With r²SCAN, we obtain for LiV2H6 [I4/mmm] a largest site-resolved magnetic moment of 1.16 μB, a volume magnetization μ0M of 0.00 T, an abs(P(EF)) of 0.0 % and a FM stabilisation energy against the most favourable competing order of -114 meV per magnetic atom.
With PBE, we obtain for pseudobrookite-type cobalt dititanate a largest site-resolved magnetic moment of 2.35 μB, a volume magnetization μ0M of 0.00 T and a FM stabilisation energy against the most favourable competing order of -39 meV per magnetic atom.
Calculations on Zr2MnOs [Fm-3m] with r²SCAN yield a largest site-resolved magnetic moment of 3.54 μB, a volume magnetization μ0M of 0.42 T, an abs(P(EF)) of 31 % and a FM stabilisation energy against the most favourable competing order of 66 meV per magnetic atom.
Calculations on RbCr2O4 [C2/m] with PBE yield a largest site-resolved magnetic moment of 2.06 μB, a volume magnetization μ0M of 0.58 T, an abs(P(EF)) of 100 % and a FM stabilisation energy against the most favourable competing order of 0.0 meV per magnetic atom.
With r²SCAN, we obtain for Li2TlAgF6 [R-3] a largest site-resolved magnetic moment of 0.90 μB, a volume magnetization μ0M of 0.00 T and a FM stabilisation energy against the most favourable competing order of -13 meV per magnetic atom.
With r²SCAN, we obtain for LuFeSi [Pnma] a largest site-resolved magnetic moment of 2.56 μB, a volume magnetization μ0M of 0.00 T, an abs(P(EF)) of 0.0 % and a FM stabilisation energy against the most favourable competing order of -43 meV per magnetic atom.
Calculations on Fe4Co3Ga [R-3m] with r²SCAN yield a largest site-resolved magnetic moment of 2.97 μB, a volume magnetization μ0M of 1.96 T, an abs(P(EF)) of 5 % and a FM stabilisation energy against the most favourable competing order of 190 meV per magnetic atom.
With r²SCAN, we obtain for SrZnOsO5 [C2/c] (remark: the magnetic order is undecided) a largest site-resolved magnetic moment of 0.85 μB, a volume magnetization μ0M of 0.22 T, an abs(P(EF)) of 100 % and a FM stabilisation energy against the most favourable competing order of 3.7 meV per magnetic atom.
With r²SCAN, we obtain for Re4CoIr [Amm2] a largest site-resolved magnetic moment of 1.13 μB, a volume magnetization μ0M of 0.00 T, an abs(P(EF)) of 0.0 % and a FM stabilisation energy against the most favourable competing order of -8 meV per magnetic atom.
Calculations on LiCo2O3 [C2/m] with HSE06 yield a largest site-resolved magnetic moment of 2.58 μB, a volume magnetization μ0M of 0.00 T and a FM stabilisation energy against the most favourable competing order of -20 meV per magnetic atom.
With r²SCAN, we obtain for Eu(OH)Br2 [Pmmn] (remark: the magnetic order is undecided) a largest site-resolved magnetic moment of 6.09 μB, a volume magnetization μ0M of 0.64 T, an abs(P(EF)) of 100 % and a FM stabilisation energy against the most favourable competing order of 1 meV per magnetic atom.
When BaFeO3 (Pm-3m) is measured, the saturation moment per atom is 0.7 μB (cubic perovskite, powder, in a saturating field, magnetisation). With r2SCAN+U, we obtain for cubic BaFeO3 [Pm-3m] a largest site-resolved magnetic moment of 3.60 μB, a volume magnetization μ0M of 0.75 T, an abs(P(EF)) of 63 % and a FM stabilisation energy against the most favourable competing order of 56.8 meV per magnetic atom.
With r2SCAN+rVV10, we obtain for Cs2NaTiBr6 [Fm-3m] a largest site-resolved magnetic moment of 0.85 μB, a volume magnetization μ0M of 0.00 T and a FM stabilisation energy against the most favourable competing order of -1 meV per magnetic atom.
Calculations on TlBiFeO3Br [P4/nmm] with r2SCAN+U+rVV10 yield a largest site-resolved magnetic moment of 3.64 μB, a volume magnetization μ0M of 0.00 T and a FM stabilisation energy against the most favourable competing order of -96 meV per magnetic atom.
Calculations on Tl4MnS3 [P3m1] with r²SCAN yield a largest site-resolved magnetic moment of 4.09 μB, a volume magnetization μ0M of 0.00 T and a FM stabilisation energy against the most favourable competing order of -223 meV per magnetic atom.
With r²SCAN, we obtain for Cs2AuIn [Cmcm] (remark: the magnetic order is undecided) a largest site-resolved magnetic moment of 0.05 μB, a volume magnetization μ0M of 0.03 T, an abs(P(EF)) of 5 % and a FM stabilisation energy against the most favourable competing order of 2.5 meV per magnetic atom.